First-principles data

Ba6SnGeO2 (space group P4/mmm), 1 + 1 superlattice by SOGGA => formation energy -1.42 eV per atom
SrAt2 (space group P-3m1) by DD-r2SCANH => calculated band gap 4.79 eV
TaVMo2Mn2Ge2 (space group P-4m2), 2 + 2 superlattice by DFT-PBEsol => formation energy -0.08 eV per atom
NbPd2 (space group Immm) by WC => formation energy -0.46 eV per atom
orthorhombic Hf4C3S (space group Cmmm, orthorhombic) by revTPSS => density of states within about 0.4 eV of the Fermi level 0.250 states/eV per atom
tetragonal TiRu (space group P4/nmm, tetragonal) by revTPSS => density of states within about 0.4 eV of the Fermi level 0.838 states/eV per atom
ZrNiAuAl (space group P-3m1) by PET-OMat-S (machine-learned potential) => formation energy -0.61 eV per atom
tetragonal Mg2Cd2CoCu3 (space group P4mm, tetragonal), 1:1 superlattice by DFT-PBEsol => volume 14.9 Å³ per atom
hexagonal YLu (space group P-6m2, hexagonal), 3:3 superlattice by SevenNet-0 (machine-learned potential) (remark: doubtful: it relaxed to a cell whose proportions differ from the given one's by over 8%) => volume 31.1 Å³ per atom
orthorhombic SrFeO2 (space group Cmcm, orthorhombic) by DFT-r2SCAN => volume 15.0 Å³ per atom [measured: SrFeO2 (P4/mmm): volume 13.84 Å³/atom (diffraction)]
orthorhombic La2Y2GePTe2 (space group Cmmm, orthorhombic), 3:3 superlattice by DFT-PBEsol => volume 28.1 Å³ per atom
tetragonal Ti2Au (space group I4/mmm, tetragonal) by DFT-r2SCAN => formation energy -0.38 eV per atom
hexagonal U2CuAuSn2 (space group P-6m2, hexagonal), 1:1 superlattice by DFT-HSE06 => density of states within about 0.4 eV of the Fermi level 0.489 states/eV per atom, spin polarisation near the Fermi level 21.08 %, largest spin moment on one atom 2.227 μB
monoclinic Rb2Al2AsP (space group P2/c, monoclinic), 2:2 superlattice by rSCAN => calculated band gap 0.80 eV
trigonal Ag2AlGaS4 (space group P3m1, trigonal), 1:1 superlattice by DFT-HSE06 => mean electron effective mass 0.36 electron masses
orthorhombic Sr4CdInSi2 (space group Pmm2, orthorhombic), 1:1 superlattice by r2SCAN-L => calculated band gap 0.00 eV